{"formula": "rhombohedral BaTl₂As₂", "sg": "R-3m", "xc": "PET-OMat-S (machine-learned potential)", "bulk modulus [GPa]": 31}
{"formula": "InSbTe4", "sg": "C2/m", "xc": "PBEsol", "remark": "without LO-TO splitting", "highest zone-center phonon frequency [cm⁻¹]": 141}
{"formula": "rhombohedral K₂MgGeCl₆", "sg": "R-3", "xc": "PBEsol", "hole mass (harmonic mean over directions) [m_e]": 2.244}
{"formula": "tetragonal ordered ZnSe₀.₈Te₀.₂", "sg": "I-4m2", "case": "-1% equibiaxial strain in (100)", "xc": "r2SCAN", "lowest optical phonon at the zone centre (negative if imaginary) [cm⁻¹]": 48.00}
{"formula": "tetragonal InAsO₄", "sg": "I4₁/amd", "xc": "PET-OMAD-S (machine-learned potential)", "bulk modulus [GPa]": 137}
{"formula": "orthorhombic ZrTaGa", "sg": "Imma", "xc": "r2SCAN", "formation energy [eV per atom]": -0.36}
{"formula": "tetragonal Ti₃Zn₂Ge", "sg": "P4/mmm", "xc": "PET-OMat-S (machine-learned potential)", "bulk modulus [GPa]": 107}
{"formula": "SrCa2LaNi", "sg": "P4/mmm", "xc": "r2SCAN", "density of states within about 0.2 eV of the Fermi level [states/eV per atom]": 0.736, "Drude plasma energy (mean over directions) [eV]": 2.599, "Drude plasma energy (in the basal plane) [eV]": 2.336, "Drude plasma energy (along c) [eV]": 3.058, "resistivity times mean free path, ρλ (mean over directions) [10⁻¹⁶ Ω m²]": 29.69, "resistivity times mean free path, ρλ (in the basal plane) [10⁻¹⁶ Ω m²]": 36.96}
{"formula": "tetragonal ZrRh₂Li", "sg": "P4/mmm", "xc": "r2SCAN", "lattice constant a [Å]": 4.164, "lattice constant c [Å]": 3.449, "density [g/cm³]": 8.441, "mean distance to the nearest neighbour [Å]": 2.703, "shortest distance from Zr to its first shell of neighbours [Å]": 2.703, "longest distance from Zr to its first shell of neighbours [Å]": 2.944}
{"formula": "SrGaB2S3O3", "sg": "P1", "xc": "r2SCAN", "density [g/cm³]": 3.479, "mean distance to the nearest neighbour [Å]": 1.685, "lattice constant a [Å]": 5.214, "lattice constant b [Å]": 5.541, "lattice constant c [Å]": 6.418, "mean distance from O to its nearest neighbour [Å]": 1.342}
{"formula": "monoclinic ordered Cs₀.₄Na₀.₆H", "sg": "C2/m", "xc": "HSE06", "lowest optical phonon at the zone centre (negative if imaginary) [cm⁻¹]": 44.87}
{"formula": "hexagonal Y₃O", "sg": "P6₃22", "xc": "LDA", "remark": "doubtful: it includes the strain energy of another functional's geometry", "formation energy [eV per atom]": -1.56}
{"formula": "monoclinic ordered WS₁.₅Te₀.₅", "sg": "Pm", "xc": "rev-vdW-DF2", "volume [Å³ per atom]": 20.4}
{"formula": "K2NiF4-type Ca₂SiO₄", "case": "+0.8% uniaxial strain parallel to [110]", "xc": "PBEsol", "lowest optical phonon at the zone centre (negative if imaginary) [cm⁻¹]": 186.5, "mean electronic relative permittivity": 3.798, "long-wavelength refractive index (mean over directions)": 1.949, "experiment": "unstrained Ca2SiO4 (β (larnite), P21/c): refractive index 1.715 (at 589 nm)"}
{"formula": "monoclinic Sr₂SnO₄", "sg": "P2₁/m", "case": "lattice parameters set to Sr₂GeO₄ values", "xc": "HSE06", "calculated band gap [eV]": 4.44, "experiment": "unstrained Sr2SnO4 (Cmce): optical gap 4.6 eV (roughly, at an unstated temperature, by optical absorption)"}
{"formula": "Zr4NiCu", "sg": "Cmmm", "case": "on the lattice of Zr4PdCu", "xc": "HSE06", "density of states within about 0.2 eV of the Fermi level [states/eV per atom]": 0.485}